Simulation summary

- orthorhombic Al1 Ga1 S4 Sr1 (I222): GGA-PBEsol mean atomic volume 23 Å³ per atom
- orthorhombic Al8 Ir1 Ni2 Pt1 Ru4 (Fmm2): mBEEF mean atomic volume 13 Å³ per atom
- trigonal Be1 Mg1 Se2 (P3m1): r²SCAN mean atomic volume 22 Å³ per atom
- RhMn3Te8 (R-3m): rVV10 mean atomic volume 27 Å³ per atom
- orthorhombic B4 La1 W1 (Cmmm): r²SCAN mean atomic volume 12 Å³ per atom
- trigonal Ag1 Co1 Ru2 (P3m1): r²SCAN mean atomic volume 14 Å³ per atom
- RbNa2AsCl6 (R-3): HSE mean atomic volume 31 Å³ per atom
- orthorhombic Ba1 Pd2 Zn2 (Fmmm): GGA-PBEsol mean atomic volume 20 Å³ per atom
- LaRhGa (P-62m): r²SCAN mean atomic volume 21 Å³ per atom
- orthorhombic O4 Ta1 Y1 (Pmn2_1): r2SCAN+rVV10 mean atomic volume 12 Å³ per atom; vs expt.: O4 Ta1 Y1 (P2/c): volume = 12.21 Å³/atom (diffraction)
- hexagonal Si1 Ti2 (P-62m): r²SCAN mean atomic volume 16 Å³ per atom
- hexagonal C1 Ge1 V2 (P6_3/mmc): r²SCAN mean atomic volume 12 Å³ per atom
- monoclinic Cs1 K3 Li2 Sb2 (Pm): GGA-PBEsol mean atomic volume 37 Å³ per atom
- Mg3Lu2ScN3O3 (C2/m): GGA-PBEsol mean atomic volume 11 Å³ per atom
- rhombohedral Pb4 Se4 Sn1 Te1 (R-3m): r²SCAN mean atomic volume 30 Å³ per atom
- orthorhombic Mg2 Pb8 S5 Se4 Te1 (Amm2): HSE mean atomic volume 27 Å³ per atom